Calculated properties

We ran r²SCAN on WP (tungsten monophosphide) in #109 and found that its volume is 14.5 Å³ per atom. Measurements on WP (Pnma) find a volume of 14.39 Å³/atom (diffraction).